- Zr$_{3}$Pd$_{4}$In$_{2}$ [P$\bar{3}$m1], under an applied pressure of 9 GPa: DFT (PBEsol) mean atomic volume 17 A^3/atom
- Bi2TeO6 [Aea2], +1.5% biaxial strain in the (001) plane: DFT (r2SCAN) mean atomic volume 14 A^3/atom
- CaAg$_{6}$Sn$_{2}$ [P4/mmm]: DFT (PBEsol) mean atomic volume 21 A^3/atom
- W$_{3}$NbS$_{2}$Se$_{4}$Te$_{2}$ [P3m1]: r²SCAN+D3(BJ) mean atomic volume 21 A^3/atom
- ordered Mg$_{0.75}$Zn$_{0.25}$O [Pmmm]: DFT (LDA) mean atomic volume 9 A^3/atom
- Ag$_{2}$CdBr$_{2}$I$_{2}$ [P1]: r²SCAN-L mean atomic volume 35 A^3/atom
- SrPdPO$_{6}$ [P312]: SevenNet-0 (machine-learned potential) mean atomic volume 13 A^3/atom
- H$_{8}$N$_{2}$ClF [F$\bar{4}$3m], under an applied pressure of 5 GPa: hybrid DFT (HSE06) mean atomic volume 7 A^3/atom
- Cu$_{3}$Ga [Fm$\bar{3}$m]: mBEEF mean atomic volume 12 A^3/atom
- Pr$_{2}$Zr$_{2}$O$_{5}$S$_{2}$ [I4/mmm], under an applied pressure of 10 GPa: DFT (PBEsol) mean atomic volume 16 A^3/atom
- Cs$_{2}$NaSmCl$_{6}$ [Fm$\bar{3}$m], under an applied pressure of 6 GPa: MACE-MPA-0 (machine-learned potential) mean atomic volume 27 A^3/atom
- TiNb$_{4}$Mo [F$\bar{4}$3m]: TPSS mean atomic volume 18 A^3/atom
- Ti6In2N [P-3m1], at 4.5 GPa: DFT (PBEsol) mean atomic volume 15 A^3/atom
- Au$_{4}$GeSb$_{3}$ [Pm$\bar{3}$m]: hybrid DFT (HSE06) mean atomic volume 22 A^3/atom
- ScAuIn$_{5}$ [P4/mmm], uniaxial strain ∥ [001]: -2%: r²SCAN+D3(BJ)-ATM mean atomic volume 23 A^3/atom
- ordered HgSe$_{0.6}$Te$_{0.4}$ [Imm2], under an applied pressure of 4 GPa: SevenNet-l3i5 (machine-learned potential) mean atomic volume 30 A^3/atom
- Nb$_{4}$TiC$_{3}$ [P6$_{3}$/mmc], under an applied pressure of 8 GPa: DFT (PBEsol) mean atomic volume 13 A^3/atom
- Ba2ZnAsBi [P21/m], -2% biaxial strain in the (010) plane: PET-MAD-S 1.6 (machine-learned potential) mean atomic volume 35 A^3/atom
- Ni$_{2}$AgCu$_{5}$ [C2/m], biaxially strained by +2% in the (010) plane: DFT (PBEsol) mean atomic volume 12 A^3/atom
- HgSnBi$_{2}$ [Fm$\bar{3}$m]: PET-OMAD-S (machine-learned potential) mean atomic volume 27 A^3/atom
- Ti2Se [P63/mmc]: DFT (PBEsol) mean atomic volume 17 A^3/atom [measured: Ti2Se (Pnnm): volume = 16.46 Å³/atom (diffraction)]
- ordered In$_{0.5}$Al$_{0.5}$Sb [R3m], biaxially strained by -1% in the (0001) plane: DFT (PBEsol) mean atomic volume 31 A^3/atom
- Ta$_{2}$Mo$_{3}$C$_{2}$N$_{3}$ [P3m1]: DFT (PBEsol) mean atomic volume 10 A^3/atom
- stannite CuMn$_{2}$InSe$_{4}$: SevenNet-0 (machine-learned potential) mean atomic volume 26 A^3/atom